First-principles data

HISS run on H6Cu3ZnO6Cl2 (No. 164), Fe(Cu), 1 in 6 finished: calculated energy separation between the highest filled and lowest empty states = 2.879 eV, total spin moment ms of the cell = 9 μ_B, largest local spin magnetic moment μ_spin = 3.567 μ_B
WC run on stannite Cu2HgSnS4, Te(Sn), 1 in 5 finished: calculated energy separation between the highest filled and lowest empty states = 0.192 eV
BEEF-vdW run on Si4Ge3Sn (No. 35), Co(Si) (next to 1 Ge, 2 Si and 1 Sn), 1 in 16 finished: calculated energy separation between the highest filled and lowest empty states = 0.000 eV
DFT-HSE06 run on BiSb2GaSe6, neutral Sb vacancy (5-fold site) in a sheet, 20-atom cell finished: calculated energy separation between the highest filled and lowest empty states = 0.822 eV, total spin moment ms of the cell = 1 μ_B, largest local spin magnetic moment μ_spin = 0.317 μ_B
DFT-PBEsol run on Ge5Si2 (No. 8), neutral V(Ge) (site 7 of 10), 42-atom cell finished: calculated energy separation between the highest filled and lowest empty states = 0.000 eV
DFT-r2SCAN run on Hg6SSe2Te3 (P1), neutral Te vacancy (site 1 of 3), 36-atom cell finished: calculated energy separation between the highest filled and lowest empty states = 0.197 eV
DFT-PBEsol run on Pb6SSeTe4 (No. 1), In(Pb) (next to 2 S and 4 Te), 1 in 18 finished: calculated energy separation between the highest filled and lowest empty states = 0.000 eV
DFT-HSE06 run on Al2SSe2 (No. 109), Sb(S), 1 in 6 finished: calculated energy separation between the highest filled and lowest empty states = 1.490 eV, total spin moment ms of the cell = 1 μ_B, largest local spin magnetic moment μ_spin = 0.523 μ_B
r²SCAN+SOC run on PbHg3Te4 (No. 215) finished: calculated energy separation between the highest filled and lowest empty states = 0.062 eV
SCAN+rVV10 run on SC16 GaAs (No. 205), N(As), 1 in 16 finished: calculated energy separation between the highest filled and lowest empty states = 0.000 eV
DFT (LDA) run on BaSrAgSb (No. 216), Bi(Sb), 1 in 8 finished: calculated energy separation between the highest filled and lowest empty states = 0.191 eV
DFT (LDA) run on SbSnPS6 (No. 146) finished: calculated energy separation between the highest filled and lowest empty states = 0.198 eV
DFT-r2SCAN run on AuCu2SbS4 (No. 121), Ni(Au), 1 in 4 finished: calculated energy separation between the highest filled and lowest empty states = 0.000 eV
GW (G0W0@r²SCAN) run on Li3HTeO4 (No. 11), neutral Li(Te), 36-atom cell finished: calculated energy separation between the highest filled and lowest empty states = 3.699 eV
DFT-PBEsol run on RbTaP2O8 (No. 12), neutral V(P), 36-atom cell finished: calculated energy separation between the highest filled and lowest empty states = 0.044 eV
DFT-HSE06 run on InGaAl2N4 (I-42m), neutral Ga vacancy, 32-atom cell finished: calculated energy separation between the highest filled and lowest empty states = 0.632 eV, total spin moment ms of the cell = 3 μ_B, largest local spin magnetic moment μ_spin = 0.567 μ_B
SCAN+rVV10 run on laitakarite (Bi4Se3), Cl(Se) (3-fold site), 1 in 12 finished: calculated energy separation between the highest filled and lowest empty states = 0.000 eV
DFT-HSE06 run on SrV4O10 (No. 2), Ni(V) (site 3 of 4), 1 in 8 finished: calculated energy separation between the highest filled and lowest empty states = 1.912 eV, total spin moment ms of the cell = 5 μ_B, largest local spin magnetic moment μ_spin = 1.737 μ_B
DFT-HSE06 run on triclinic CuWO4 (remark: not the ground state) finished: calculated energy separation between the highest filled and lowest empty states = 2.875 eV, largest local spin magnetic moment μ_spin = 0.783 μ_B [measured: ordered moment 0.67 μB (triclinic cuproscheelite, for Cu)]
DFT-r2SCAN run on ZnN6 (No. 5), Ge(N) (site 6 of 8), 1 in 48 finished: calculated energy separation between the highest filled and lowest empty states = 1.207 eV
HSE06+D3(BJ) run on SiS2 (No. 14), Pt(Si), 1 in 12 finished: calculated energy separation between the highest filled and lowest empty states = 1.689 eV
vdW-DF run on In3NP2 (No. 156) finished: calculated energy separation between the highest filled and lowest empty states = 0.000 eV
optB88-vdW run on CdHg3Se3Te (No. 160), Bi(Hg), 1 in 12 finished: calculated energy separation between the highest filled and lowest empty states = 0.000 eV
DFT-PBEsol run on BeHg3Te4 (Amm2), Au substituting for Hg (site 2 of 2), 1 in 12 finished: calculated energy separation between the highest filled and lowest empty states = 0.000 eV